Simulation summary

monoclinic Cl2F8Rb [C2/m] was studied in HSE, where its computed Eg equals 0.69 eV.
Within r²SCAN+U+rVV10, ZnMn3O10 [P-1] is found to have a computed Eg of 1.99 eV.
Within HSE, rhombohedral AuO12Sc6 [R-3] is found to have a computed Eg of 0.10 eV.
Within GW (G0W0 from r²SCAN), monoclinic Mo2O7Zn [P21] is found to have a computed Eg of 5.81 eV.
Cu2ZnSiSe3S [Cm] was studied in GW (G0W0 from r²SCAN), where its computed Eg equals 1.85 eV.
α-O5V2 [Pmmn] (cell and ions relaxed in r2SCAN+rVV10) was studied in G0W0 from HSE06, where its computed Eg equals 3.55 eV. As measured, it has a band gap of 2.23 eV.
Within GW (G0W0 from r²SCAN), AgBiSeS [P63mc] is found to have a computed Eg of 1.47 eV.
tetragonal LiN2Np [I41/amd] was studied in HSE, where its computed Eg equals 1.14 eV.
rhombohedral Ce3GeRb3S8 [R-3m] was studied in HSE, where its computed Eg equals 1.12 eV.
Within G0W0 from r²SCAN, plus r²SCAN's shift by spin-orbit coupling, trigonal Ag2RbS4Sb [P3221] (cell and ions relaxed in r2SCAN+rVV10) is found to have a computed Eg of 2.09 eV.
Within G0W0 from HSE06, tetragonal DyO4V [I41/amd] (at the r²SCAN equilibrium geometry) (remark: 4f levels left out) is found to have a computed Eg of 5.25 eV. Experiment gives it a band gap of 3.65 eV (powder, diffuse reflectance).
orthorhombic CdCu2S4Si [Pmn21] (at the r²SCAN equilibrium geometry) was studied in G0W0 from HSE06, where its computed Eg equals 2.71 eV. Experiment gives CdCu2S4Si (Pmn21) a band gap of 2.52 eV (powder, UV/Vis/NIR diffuse reflectance).